At the DFT-r2SCAN level, a slab model of the (10-10) surface of Ca6AuSb2 (~14 Å thick, indexed on the ordered crystal's axes, outermost Ca replaced by Sr) shows a DOS near E_F (about ±0.2 eV) of 0.406 states/eV per atom.

According to PET-MAD-S 1.6 (machine-learned potential), Cd2HgS2Se (Imm2) has a bulk modulus B_0 of 55 GPa.

At the rVV10 level, sodium hexachloropalladate(IV) (R-3) shows a bulk modulus B_0 of 22 GPa.

At the DFT-HSE06 level, a neutral Ni-on-Pd antisite (next to 6 Ni and 6 Pd) in Pd3Ni2 (C2/c) (supercell size: 30 atoms) (remark: doubtful: the cells may be in different spin or electronic states, so their differences needn't come from the stated change) shows a DOS near E_F (about ±0.4 eV) of 0.349 states/eV per atom, a spin polarisation in the vicinity of the Fermi level of -38.56 %, a net spin magnetization integrated over the cell of 18.18 μB and a largest on-site spin moment of 1.442 μB.

At the HSEsol level, the (100) surface of ordered In0.8Ga0.2As (I-4) (19.0 Å slab) shows a theoretical band gap of 1.19 eV. As measured, In0.8Ga0.2As (alloy, zinc blende, F-43m) has a band gap of 0.56 eV (film, 77 K, photoluminescence).

At the r²SCAN+D3(BJ) level, Ag2Cu3 (P42/m) shows a DOS near E_F (about ±0.4 eV) of 0.269 states/eV per atom.

According to DFT-HSE06, Zr4Zn2O (P-1) has a theoretical band gap of 0.00 eV.

At the r²SCAN+rVV10 level, a neutral S-on-Te antisite (site 2 of 5) in WMo3S3Te5 (Pm) (24-atom cell, from the pure elements) shows a formation energy E_f of -0.94 eV.

According to DFT-PBEsol, Ca2Ni3CuGa4 (P-4m2) has a DOS near E_F (about ±0.4 eV) of 0.579 states/eV per atom.

At the DFT-r2SCAN level, Ga substituting for Ge in ordered Sn0.4Ge0.2Si0.4 (C2/m) (substitution level 1/6) shows an a-axis length of 7.208 Å, a b-axis lattice constant of 4.161 Å, a c of 17.59 Å, an average distance from the impurity site to the 4 nearest atoms of 2.523 Å and a ΔV_atom/V_atom of -0.322 %.

At the DFT-HSE06 level, CdZnGe2As4 (I-4) shows a cell volume per atom of 24.0 Å3/atom.

According to DFT-r2SCAN, the (110) surface of SrCd2 (Imma) (6.4 Å slab) has an electron work function of 2.95 eV.